Q: What does r²SCAN give for RuPdSi2 (P4mm, #99) (on the lattice of NiPdSi2)?
A: The optical reflectance for 589 nm light is 48.90 %, the refractive index at 589 nm is 4.291, the optical extinction coefficient at a wavelength of 589 nm is 2.365, the refractive index at 193 nm is 2.459 and the optical extinction coefficient at a wavelength of 193 nm is 2.278.

Q: What does r²SCAN give for Cu2MnSiSSe3 (Cm)?
A: The average Mn-site bond length (4 nearest neighbors) is 2.522 Å.

Task: estimate the HSE06 result for Zn2PbO3 (Immm, #71) (at 10 GPa).
Answer: electron effective mass m* 0.82 m_0

Q: What does rev-vdW-DF2 give for AlInO3 (R3c, #161) (-0.5% biaxial strain in the (0001) plane)?
A: The hole effective mass (harmonic mean over directions) is 2.469 m_0.

Q: What does HSE06 give for Rh2Nb (I4/mmm, #139)?
A: The Debye temperature from elastic constants is 372.1 K.

Task: estimate the r²SCAN result for Cd4STe3 (P3m1, #156).
Answer: formation energy -0.58 eV atom⁻¹

Task: estimate the SCAN result for CaLa2SnO6 (R-3).
Answer: formation energy -3.18 eV atom⁻¹

Task: estimate the HSE06 result for 4H-ZnS.
Answer: cell parameter a 3.834 Å, cell length c 12.54 Å, volumetric mass density 4.053 g/cm³, ⟨d_NN⟩ 2.349 Å, minimum first-shell distance around Zn 2.348 Å and largest Zn–ligand distance in the first coordination shell 2.353 Å
Measurements on it find a = 3.82, c = 12.48 Å (4H). Measurements on ZnS (phase not stated) find a density of 4.1 g/cm³ (Ag-activated, small amount).

Q: What does LAK give for BiZnBaNa (F-43m, #216)?
A: The calculated band-gap energy is 0.76 eV.

Q: What does rev-vdW-DF2 give for C2H3AgClN (P21/m)?
A: The formation energy is -0.06 eV atom⁻¹.

Q: What does PET-OMat-S (machine-learned potential) give for Sn8GaTlZn6Ba4 (I-42m, #121)?
A: The formation energy is -0.40 eV atom⁻¹.

Task: estimate the LDA result for VMn2Ge (P4/mmm).
Answer: near-Fermi-level density of states (DOS, window half-width ≈ 0.2 eV) 0.861 states/eV per atom, average band velocity magnitude at E_F 2.279 10⁵ m/s, spin polarisation near the Fermi level -50.44 % and highest spin magnetic moment among all atomic sites 0.516 Bohr magnetons

Task: estimate the HSE12s+SOC result for Hg2Zn5S7 (I-4m2).
Answer: calculated band-gap energy 1.84 eV

Task: estimate the HSE06 result for thortveitite-type In2Ge2O7 (C2/m, #12).
Answer: volume per atom 13.0 Å³ per atom
Measurements on it find a volume of 12.73 Å³/atom (300 K, diffraction).

Q: What does r²SCAN give for PbCs2Te2 (Ibam, #72) (remark: doubtful)?
A: The electron effective mass m* is 1.32 m_0.

Task: estimate the PET-OMat-S (machine-learned potential) result for Al4Ni2NbTi (Pmm2, #25).
Answer: Voigt–Reuss–Hill shear modulus 43.17 GPa, VRH Young's modulus 116.7 GPa, Poisson's ratio (Hill) 0.352, polycrystalline P-wave velocity 6.029 km s⁻¹, v_t (polycrystal) 2.880 km s⁻¹ and Debye temperature from elastic constants 394.6 K